Calculated properties

orthorhombic RbCu2FeS3 (Pmm2, orthorhombic)
functional: r2SCAN+rVV10
cell volume per atom: 19.3 A^3/atom

double perovskite barium nickel tungstate
functional: r2SCAN+U
cell volume per atom: 13.2 A^3/atom
measured: volume 13.12 Å³/atom (diffraction)

Cs2RhH5 (Fmm2)
functional: r2SCAN meta-GGA
cell volume per atom: 23.3 A^3/atom

Th2Cd (I4/mcm)
functional: r2SCAN+rVV10
cell volume per atom: 29.3 A^3/atom

triclinic Ba3Mn5O8 (P1, triclinic)
functional: r2SCAN+U
cell volume per atom: 16.4 A^3/atom

cubic K2PdH6 (Fm-3m, cubic)
functional: r2SCAN meta-GGA
cell volume per atom: 14.9 A^3/atom

monoclinic BaAgFe4O8 (C2/m, monoclinic)
functional: r2SCAN+U
cell volume per atom: 13.7 A^3/atom

cubic Cu5Fe3Se6Cl2 (I-43m, cubic)
functional: r2SCAN meta-GGA
cell volume per atom: 20.7 A^3/atom